DFT results

triclinic GaAlCa2O5 (P1, no. 1)
functional: GGA-PBEsol
average electron effective mass: 0.37 m_e

Sn3Ge8Si (Pmm2), In substituting for Ge (site 5 of 8), 1 in 16
functional: rev-vdW-DF2
computed ε(lowest unoccupied) − ε(highest occupied): 0.000 eV

cubic lithium superoxide (Pa-3, no. 205), (001) surface plane, 7.2 Å thick film
functional: r2SCAN+D4
remark: doubtful: the cells may be in different spin or electronic states, so their differences needn't come from the stated change
γ_surf: 0.10 J/m^2

Y3In3Se5S (Cm)
functional: HSE
remark: doubtful: it includes the strain energy of another functional's geometry
mixing enthalpy with respect to R3m YInSe2 and R3m YInS2: -0.770 meV per atom

tetragonal Cu4Ni4Sr3 (I-42m, no. 121), substitutional cobalt impurity at the copper site (Co_Cu), 1/12 substitution
functional: PET-OMat-S (machine-learned potential)
ΔE_sub: 0.79 eV

hexagonal hafnium(III) nitride (P63/mmc, no. 194), (10-10) surface plane, 10.8 Å thick film
functional: r2SCAN+D3(BJ)
electronic DOS in a window of about ±0.2 eV centered on the Fermi energy: 0.358 states/eV per atom

monoclinic Sc3Ca2Se6 (C2/m, no. 12)
functional: r²SCAN
volume per atom: 24.4 A^3/atom

tetragonal GaCaBa (P4/nmm, no. 129), (101) surface plane, 17.2 Å thick film
functional: vdW-DF3-opt2
computed energy gap: 0.00 eV

BaSr8Ca4, (100) film, about 7 Å thick (on the ordered crystal's own axes), with Eu for the outermost Ca
functional: GGA-PBEsol
work function: 2.59 eV

orthorhombic ZrSc2N3 (Immm, no. 71), (001) surface plane, 4.8 Å thick film
functional: MS-B86bl
work function: 1.99 eV

rhombohedral Hf2FeLiO6 (R3, no. 146)
functional: MACE-MPA-0 (machine-learned potential)
volume per atom: 11.7 A^3/atom

trigonal Pb6STe5 (P-3m1, no. 164), (10-10) surface plane, 7.8 Å thick film
functional: HSE
computed energy gap: 1.02 eV

orthorhombic ordered In0.2Ga0.8P0.6As0.4 (Imm2, no. 44)
functional: PET-MAD-S 1.6 (machine-learned potential)
volume per atom: 22.3 A^3/atom

thortveitite-type cobalt(II) pyroarsenate
functional: HSE
volume per atom: 12.0 A^3/atom
expt.: Co2As2O7 (P-1): volume 11.81 Å³/atom (295 K, diffraction)

tetragonal Mo6VNb (P4/mmm, no. 123), substitutional rhenium impurity at the molybdenum site (Re_Mo) (site 2 of 3), 1/24 substitution
functional: HSE
electronic DOS in a window of about ±0.4 eV centered on the Fermi energy: 0.397 states/eV per atom

tetragonal PdRh4Mg5 (P4/mmm, no. 123)
functional: PET-OMAD-S (machine-learned potential)
lowest Γ-point phonon frequency excluding acoustic modes (imaginary reported as negative): 68.13 cm^-1

monoclinic SnPtSc2 (P21/m, no. 11), (010) surface plane, 4.4 Å thick film
functional: r2SCAN+SOC
remark: doubtful: it includes the strain energy of another functional's geometry
γ_surf: 1.31 J/m^2

orthorhombic Cu5Co2 (Immm, no. 71)
functional: MEAM (force field)
remark: without LO-TO splitting
maximum zone-center phonon frequency (no LO-TO splitting): 248 cm^-1

orthorhombic GaIn2As2Sb (Pmm2, no. 25), neutral vacant arsenic site (Va_As) (site 1 of 4), periodic cell with 24 atoms
functional: r²SCAN
computed ε(lowest unoccupied) − ε(highest occupied): 0.000 eV

monoclinic Ga2Mn2Y2B (C2/m, no. 12)
functional: r²SCAN
average distance from Mn to the nearest atom: 1.981 Å

monoclinic SiSnBi (Cm, no. 8)
functional: r²SCAN
bulk modulus: 26 GPa

monoclinic ZrHf2Ba3P6 (C2/m, no. 12)
functional: PET-OMat-S (machine-learned potential)
transverse wave speed cT in a polycrystalline solid: 2.757 km s⁻¹
Debye temperature from elastic constants: 312.2 K

hexagonal SnCo3Ta2 (P63/mmc, no. 194), (10-10) surface plane, 4.3 Å thick film
functional: GGA-PBEsol
electronic DOS in a window of about ±0.2 eV centered on the Fermi energy: 1.242 states/eV per atom

AlB3PSb2As (Pm)
functional: GGA-PBEsol
electronic DOS in a window of about ±0.4 eV centered on the Fermi energy: 0.092 states/eV per atom